Calculated properties

- Mg₂CdHgZn₄Te₈ in Amm2: MACE-MPA-0 (machine-learned potential) average volume per atom 33 Å³/atom
- Li₂CdSb in Fm-3m: DFT (PBEsol) average volume per atom 19 Å³/atom
- CuAl2-type dichromium boride: SevenNet-l3i5 (machine-learned potential) average volume per atom 9 Å³/atom; vs experiment: volume = 9.67 Å³/atom (diffraction)
- RuCd₆ in Fm-3m: PET-OMat-S (machine-learned potential) average volume per atom 21 Å³/atom
- Fr₂Sb₃ in Fmmm: PET-MAD-S 1.6 (machine-learned potential) average volume per atom 52 Å³/atom
- Bi₃SbS₆ in Cmc2₁: r2SCAN meta-GGA average volume per atom 27 Å³/atom
- neptunium monoxide in Fm-3m: r2SCAN meta-GGA average volume per atom 15 Å³/atom
- VW3B8 in P6/mmm: MACE-MPA-0 (machine-learned potential) average volume per atom 8 Å³/atom
- HgGaSbTe in R3m: PET-OMAD-S (machine-learned potential) average volume per atom 31 Å³/atom
- Co₄V₂SiGe₃ in Amm2: r2SCAN meta-GGA average volume per atom 14 Å³/atom
- ThCr2Si2-type SrCo2Si2 in I4/mmm: r2SCAN meta-GGA average volume per atom 17 Å³/atom
- InGa4N5 in P1: DFT (PBEsol) (remark: doubtful: it relaxed to a cell whose proportions differ from the given one's by over 8%) average volume per atom 12 Å³/atom
- Ba₄AgP in P2/m: DFT (PBEsol) average volume per atom 48 Å³/atom
- TiAuZn₂ in P4/mmm: MACE-MPA-0 (machine-learned potential) average volume per atom 16 Å³/atom
- Ga₃AlP₂Sb₂ in Pm: PET-OMat-S (machine-learned potential) average volume per atom 25 Å³/atom
- gallium tantalate in Pnc2: DFT (PBEsol) average volume per atom 11 Å³/atom